Calculated properties

Compound, Space group, System, Theory, Remark, Result, experiment
Pb4SnSe5, R-3m, "(11-20) surface, 4.3 Å film", DFT-PBEsol, -, ionization potential 4.66 eV, -
orthorhombic WMo2Si6, C222, -, DFT-PBEsol, -, volume 13.3 Å³ per atom, -
HfZrNb2O8, Pm, "neutral O vacancy (next to 2 Nb and 1 Zr), 24-atom cell, from the pure elements", DFT (LDA), doubtful: it includes the strain energy of another functional's geometry, formation energy 5.76 eV, -
GaAlBi2, P1, "P substituting for Bi (site 6 of 6), 1 in 12", DFT-PBE, -, substitution energy -0.68 eV, -
orthorhombic LiAlH4 (lithium aluminum hydride), Cmm2, "neutral missing Al atom, under +0.75% of biaxial strain in the (110) plane, 48-atom cell", DFT-PBEsol, -, mean outward shift of the defect site's first shell of neighbours -0.656 Å; largest shift of a host atom 0.671 Å, -
rhombohedral ordered Ga0.4Al0.6Sb (11-20), R3m, 4.4 Å film, DFT-PBE, -, calculated band gap 1.25 eV, -
monoclinic GaSc2AlB2N6, Cm, -, PET-OMAD-S (machine-learned potential), -, shear modulus (Hill average) 74.73 GPa; Young's modulus (Hill average) 194.9 GPa; highest zone-centre vibration of the computed cell 1279 cm⁻¹; Poisson's ratio (Hill average) 0.304; longitudinal speed of sound in a polycrystal 8.180 km/s; transverse speed of sound in a polycrystal 4.338 km/s, -
rhombohedral CoBi2Se4, R-3m, "ultrathin sheet, 2 layers", rev-vdW-DF2, -, net magnetic moment 0.14 μB per atom, -
rhombohedral Sc2InGaO6, R3, "Sn substitutional on Ga, 1 in 4", DFT-PBEsol, -, substitution energy 2.12 eV, -
orthorhombic Ba2SrZr2SnO9, Cmmm, -, rigid-ion Morse (force field), -, volume 14.4 Å³ per atom, -
monoclinic Hf2ZrTi2N5, C2/m, -, DFT-r2SCAN, -, volume 11.0 Å³ per atom, -
rhombohedral MgNiO2, R-3m, -, rigid-ion Morse (force field), -, volume 9.4 Å³ per atom, -
rutile tin dioxide, P4_2/mnm, -, r2SCAN+D3(BJ), -, calculated smallest direct gap 1.844 eV, "band gap 3.8 eV (rutile, powder, UV-vis-NIR diffuse reflectance)"
trigonal Pb6S5Se (10-10), P-3m1, 10.9 Å film, DFT-PBEsol, -, mean distance to the nearest neighbour 2.752 Å; distance between the film's outermost nuclei 9.473 Å; shortest distance between two atoms 2.646 Å, -
trigonal BaSr2Ti3O9, P-3m1, -, DFT-PBE, doubtful: the cell and its end members may not have kept one structure, energy of mixing from BaTiO3 and SrTiO3 in the Pm-3m structure 3.853 meV/atom, -
HfZrNbS6, Cm, -, PBE+D3(BJ), -, density of states within about 0.2 eV of the Fermi level 0.335 states/eV per atom, -
orthorhombic ordered Cd0.25Zn0.75S (010), Amm2, 4.7 Å film, DFT-PBEsol, -, work function 5.30 eV, -
MgCdSTe, R3m, -, DFT-PBEsol, -, calculated smallest direct gap 0.569 eV, -
zinc-blende GaSb, F-43m, "(110) surface, 8.6 Å film", DFT-PBE, -, ionization potential 4.39 eV, "ionisation energy 4.76 eV (single crystal, (110) face, photoelectric threshold)"
SrLaBi, I4/mmm, "(100) surface, 9.8 Å film", DFT-PBE, -, mean distance to the nearest neighbour 3.363 Å; distance between the film's outermost nuclei 7.534 Å; shortest distance between two atoms 3.217 Å, -
trigonal ZnAl2, P-3m1, under -3% of biaxial strain in the (0001) plane ({111} on the underlying cubic axes), DFT-PBE, doubtful, density of states within about 0.4 eV of the Fermi level 0.327 states/eV per atom, -
tetragonal TiTaRuCo, P4mm, -, DFT-PBEsol, -, density of states within about 0.2 eV of the Fermi level 0.888 states/eV per atom; mean Fermi velocity 2.901 10⁵ m/s; spin polarisation near the Fermi level 2.81 %; largest spin moment on one atom 1.070 μB, -
bridgmanite (MgSiO3), Pnma, "(001) surface, 4.8 Å film", DFT-PBEsol, doubtful: it includes the strain energy of another functional's geometry, surface energy 1.52 J/m², -
hexagonal HfSiC2 (11-20), P6_3mc, 8.3 Å film, PET-MAD-S 1.6 (machine-learned potential), -, surface energy 1.48 J/m², -
anatase HfO2, I41/amd, "(001) surface, 7.9 Å film", DFT-HSE06, -, electron affinity 1.71 eV, HfO2 (phase not stated): electron affinity 2.5 eV
orthorhombic nickel germanide (100), Pnma, 7.9 Å film, PBEsol+SOC, -, density of states within about 0.2 eV of the Fermi level 0.536 states/eV per atom, -
graphite (carbon), P6_3/mmc, "ultrathin sheet, 3 layers", DFT (LDA), doubtful, work function 4.54 eV, "C (graphene, P63/mmc): work function 4.39 eV (monolayer, threshold X-PEEM)"
orthorhombic Rb2KB2Ta3O12, Amm2, -, SevenNet-l3i5+D3(BJ) (machine-learned potential), -, volume 13.5 Å³ per atom, -
Ta3NbN4, C2, -, DFT-PBEsol, -, longitudinal speed of sound in a polycrystal 7.262 km/s; transverse speed of sound in a polycrystal 4.436 km/s; elastic Debye temperature 662.7 K, -
rhombohedral MgInAlO4, R3m, -, DFT-PBEsol, -, elastic constant C13 115.3 GPa; elastic constant C33 268.0 GPa; elastic constant C44 69.85 GPa; Poisson's ratio (Hill average) 0.322; longitudinal speed of sound in a polycrystal 7.262 km/s; transverse speed of sound in a polycrystal 3.717 km/s, -
tetragonal La2Co2O3Se2 (100), I4/mmm, 4.0 Å film, DFT-PBEsol, not the ground state, density of states within about 0.2 eV of the Fermi level 0.676 states/eV per atom; spin polarisation near the Fermi level -31.88 %; largest spin moment on one atom 1.996 μB, -
Ru, Fm-3m, "(001) surface, 5.6 Å film", DFT-PBEsol, -, mean distance to the nearest neighbour 2.615 Å; distance between the film's outermost nuclei 3.625 Å; shortest distance between two atoms 2.615 Å, -